compound & space group & system & functional & calculated E$_{gap}$ [eV] & experiment \\
\hline
AlGeO$_3$ & P$\bar{3}$1m & - & evGW0 & 6.55 & - \\
La$_{12}$Y$_{11}$BiO$_{48}$ & Cm & - & HSE06 & 4.93 & - \\
LiRbSe & P4/nmm & - & r2SCAN+rVV10 & 2.97 & - \\
TlTa$_{63}$N$_{64}$ & Fm$\bar{3}$m, No. 225 & non-spin-polarized & r²SCAN & 0.00 & - \\
CuYBaTe$_3$ & Cmcm & - & HSE06 & 1.24 & - \\
Al$_{16}$Zn$_{16}$O$_{15}$N$_{16}$Se & Cm & - & r2SCANh & 2.93 & - \\
brownmillerite-type In$_2$Sr$_2$O$_5$ & - & start: r²SCAN & GW (G0W0 from r2SCAN) & 2.89 & - \\
NbZrN$_3$ & Pnma & - & HSE06 & 0.48 & - \\
CeNi4Zn & P-6m2 & - & r2SCAN+rVV10 & 0.00 & - \\
ReLi$_2$Br$_6$ & P$\bar{3}$1m & - & HSE06 & 2.69 & - \\
AlGa$_3$P$_4$ & P$\bar{4}$3m & - & HSE06 & 2.29 & - \\
chalcopyrite CuBS$_2$ & - & - & HSE06+D3 & 2.65 & band gap = 3.61 eV (powder, UV-Vis diffuse reflectance) \\
Bi$_6$Sr$_4$O$_{19}$ & I23 & - & r2SCANh & 1.52 & - \\
HgBeTe2 & I-42d, no. 122 & - & HSE06 & 1.91 & - \\
Y24AgAl7O48 & Cm & no spin & r²SCAN & 0.75 & - \\
InCuTi$_2$ & I4/mmm & - & r2SCAN+rVV10 & 0.00 & - \\
GeSi7 & P-43m & - & HSE06 & 0.95 & - \\
BaMg3Cd12Te16 & I-43m & - & HSEsol & 1.83 & - \\
Ga$_5$Sb$_3$Te$_3$ & Pmm2 & - & G0W0 with spin-orbit coupling & 0.85 & - \\
SrScF5 & C2/c & - & r²SCAN & 6.53 & - \\
lead(IV) bromide (PbBr$_4$) & P2$_1$/c & - & DD-RSH-CAM with spin-orbit coupling & 3.18 & - \\
VCu$_3$Te$_3$Se & R3m & - & r2SCAN+rVV10 & 0.63 & - \\
BiYSrSe$_4$ & P2/m & - & r2SCAN+rVV10 & 1.47 & - \\
spinel Sc$_2$ZnS$_4$ & - & - & r2SCANh & 1.56 & band gap = 2.07 eV (powder, diffuse reflectance) \\